Simulation summary

Calculations on Ta2 Ti3 in P3m1 with LDA (remark: doubtful: it includes the strain energy of another functional's geometry) yield a formation energy of 0.14 eV per atom.
Calculations on ordered HfMoS₁.₅Te₂.₅ in Pm with r²SCAN (remark: doubtful: it includes the strain energy of another functional's geometry) yield a formation energy of -0.72 eV per atom.
Calculations on pyrite-type HAlO₂ (+2.4% uniaxial strain along [001], other dimensions held) with SevenNet-l3i5 (machine-learned potential) yield an energy relative to the unstrained cell of 4.771 meV/atom and a uniaxial stress, positive in tension of 8.868 GPa.
Calculations on B1 O4 V1 in I4̄ (+1.6% uniaxial strain along [110]) with r²SCAN yield a hole mass (harmonic mean over directions) of 2.174 m_e.
With HSE06@PBE, we obtain for Mg5ZnSe6 in R3 a calculated band gap of 3.19 eV.
Calculations on SrCaGa2H2F8 in I4/mmm (+2% biaxial strain in the (100) plane) with PET-OMat-S (machine-learned potential) yield an energy relative to the unstrained cell of 4.553 meV/atom and a mean in-plane stress, positive in tension of 2.414 GPa.
Calculations on Pb2 S3 Sn1 in P3̄m1 with GGA-PBEsol yield a formation energy of -0.53 eV per atom.
With MACE-MPA-0 (machine-learned potential), we obtain for ordered Ba₀.₅Sr₀.₅ZrO₃ in I4̄2m a volume of 14.9 Å³ per atom.
Calculations on Co1 Cu3 Ni2 in Pmmm (-2% uniaxial strain along [010]) with MACE-MPA-0 (machine-learned potential) yield an energy relative to the unstrained cell of 1.559 meV/atom and a uniaxial stress, positive in tension of -2.122 GPa.
Calculations on CoNi4Si10 in R-3m (+2% uniaxial strain along [0001]) with GGA-PBEsol yield a volume of 13.0 Å³ per atom.
Calculations on Mo1 Si8 Ti1 Zr2 in P2 with MACE-MPA-0 (machine-learned potential) (remark: without LO-TO splitting) yield a highest zone-center phonon frequency of 351 cm⁻¹.
Calculations on cubic Laves phase LaIr₂ with SevenNet-l3i5 (machine-learned potential) yield a volume of 19.3 Å³ per atom. Experimentally, it has a volume of 18.92 Å³/atom (diffraction).